First-principles data

Calculations on Li4Mn2AgAs3 (Pmm2) with r2SCAN yield an average volume per atom of 17.1 Å³ per atom. Calculations on tetragonal Rb2CdSiTe4 (I-42m) with r²SCAN+rVV10 yield an average volume per atom of 34.6 Å³ per atom. With r2SCAN, we obtain for monoclinic NaCr5Se8 (C2/m) an average volume per atom of 21.2 Å³ per atom. With PBE, we obtain for β-mercuric chromate an average volume per atom of 15.8 Å³ per atom. With r2SCAN, we obtain for orthorhombic YNi5P3 (Cmcm) an average volume per atom of 12.9 Å³ per atom. With PBE, we obtain for monoclinic Ra(IO3)2 (C2/c) an average volume per atom of 20.9 Å³ per atom. Calculations on Co2Si5O12 (I-4) with r²SCAN+U yield an average volume per atom of 13.7 Å³ per atom. With r²SCAN+rVV10, we obtain for monoclinic Te2S7 (C2) an average volume per atom of 26.9 Å³ per atom. Calculations on rhombohedral NH4SnI5 (R3m) (spin-unpolarized) with r2SCAN yield an average volume per atom of 35.3 Å³ per atom. With r2SCAN, we obtain for monoclinic tantalum dinitride (TaN2) (C2/m) an average volume per atom of 10.1 Å³ per atom. Calculations on hexagonal Pd6Si2B (P-62m) with r2SCAN yield an average volume per atom of 13.2 Å³ per atom. With r2SCAN, we obtain for rhombohedral SrZrN2 (R-3m) an average volume per atom of 14.6 Å³ per atom. Calculations on monoclinic Cs2FeScO4 (Pc) with r²SCAN+U yield an average volume per atom of 20.1 Å³ per atom. With r²SCAN+U, we obtain for tetragonal BFO (BiFeO3) (P4_1) an average volume per atom of 13.6 Å³ per atom. Measurements on BiFeO3 (R3c) find a volume of 12.48 Å³/atom (diffraction). Calculations on monoclinic lithium magnesium germanate (Li2MgGeO4) (P2/m) with r²SCAN+rVV10 yield an average volume per atom of 8.6 Å³ per atom. With r²SCAN+U, we obtain for tetragonal RaCrF4 (I4/mcm) an average volume per atom of 18.1 Å³ per atom.